Computed values

Ag1 Hf2 in I4/mmm, at the lattice parameters of Ti₂Ag by GGA-PBEsol -> electron-phonon resistivity at 300 K 17.5 micro-ohm cm
Cd1 Ga1 In1 Se2 Te2 in C2, under 2 GPa by r²SCAN -> volume 29.7 Å3/atom
ordered Cd₀.₂Hg₀.₈S₀.₂Te₀.₈ in Imm2 by LAK (remark: doubtful: it includes the strain energy of another functional's geometry) -> heat of formation -0.15 eV atom⁻¹
Ag1 Ba2 Ga1 in R3m by HSE (remark: without LO-TO splitting) -> highest Γ-point phonon frequency 136 cm^-1
SiC (carborundum) in Imm2 by LDA (remark: doubtful: the gap is so narrow that the bands may be crossed or inverted) -> calculated minimum direct band gap 0.685 eV [observed: SiC (cubic, F-43m): smallest direct gap 6.0 eV (300 K)]
C2GeSi5 in Pmm2 by PET-OMat-S (machine-learned potential) -> volume 15.4 Å3/atom
N3 W1 Y1 in R3c, uniaxial strain ε = -3% along [112̄0] by rev-vdW-DF2 -> calculated band gap 1.23 eV
CoB (cobalt monoboride) in I4₁/amd by MACE-MPA-0 (machine-learned potential) -> energy difference ΔE with respect to the Cmcm phase -5.61 meV/atom
NaLiMg2B2N4 in C222 by r²SCAN -> heat of formation -0.95 eV atom⁻¹
In5Al2Sb7 in R3m by r²SCAN -> volume 33.5 Å3/atom
Ruddlesden-Popper barium orthoplumbate by RS-DDH -> calculated band gap 2.90 eV [observed: band gap 1.7 eV (tetragonal, powder)]
AlInN2 in P-4m2 by N12 -> volume 12.5 Å3/atom
C4 Hf1 V1 W2 in P4/mmm by PET-MAD-S 1.6 (machine-learned potential) -> elastic stiffness constant C44 99.78 GPa, ν_VRH 0.289, isotropic aggregate V_P 6.149 km/s, polycrystalline transverse sound velocity 3.349 km/s, θ_D from the mean sound velocity 508.7 K
stannite Cu2CdSnS4 in I-42m, at 6 GPa by r²SCAN -> calculated band gap 0.46 eV [observed: Cu2CdSnS4 (stannite, I-42m) at ambient pressure: band gap 1.29 eV (direct)]
Sc2HfN in Immm by optB88-vdW -> DOS within ~0.2 eV of E_F 0.835 states/eV per atom, average Fermi velocity 2.708 10⁵ m/s
Ag1 Mo1 Pt1 in I4mm by r²SCAN -> DOS within ~0.2 eV of E_F 0.533 states/eV per atom, average Fermi velocity 5.615 10⁵ m/s, directionally averaged bare plasma frequency 5.520 eV, ab-plane unscreened plasma frequency 5.922 eV, direction-averaged resistivity scaling figure of merit (ρ_0λ) 10.22 10⁻¹⁶ Ω m², basal-plane resistivity scaling figure of merit (ρ_0λ) 8.874 10⁻¹⁶ Ω m²
Cu2 Ge1 Mg1 Se4 in I4̄2m, uniaxial strain ε = -1.5% along [001] by GW (G0W0@HSE06) -> calculated minimum direct band gap 1.313 eV
ScIn2N3 in P-3m1 by r²SCAN -> cell parameter a 3.275 Å, c 7.924 Å, mass density 7.143 g/cc, mean nearest-neighbour distance 2.295 Å, minimum first-shell distance around N 2.265 Å, largest N–ligand distance in the first coordination shell 2.330 Å
Ge1 Hg1 Sb2 in R3̄m by BEEF-vdW -> lowest zone-centre optic mode frequency (negative when imaginary) 55.70 cm^-1
H2 K1 N1 in Cm by GGA-PBEsol -> volume 13.2 Å3/atom [observed: H2 K1 N1 (P21/m): volume 13.86 Å³/atom (diffraction)]
CaBiS2Br in C2/m, +1% biaxial strain in the (010) plane by TASK -> calculated band gap 3.00 eV
Bi1 Cs1 S2 in R3m by PET-OMat-S (machine-learned potential) -> lowest zone-centre optic mode frequency (negative when imaginary) 37.50 cm^-1
Ru3Mo3Al2 in R32 by mBEEF -> DOS within ~0.2 eV of E_F 0.707 states/eV per atom
Co4 Lu1 Y3 in Cm, under 5 GPa by r²SCAN -> cell parameter a 7.963 Å, lattice parameter b 7.534 Å, c 5.336 Å, mass density 7.575 g/cc, mean nearest-neighbour distance 2.509 Å, minimum first-shell distance around Co 2.192 Å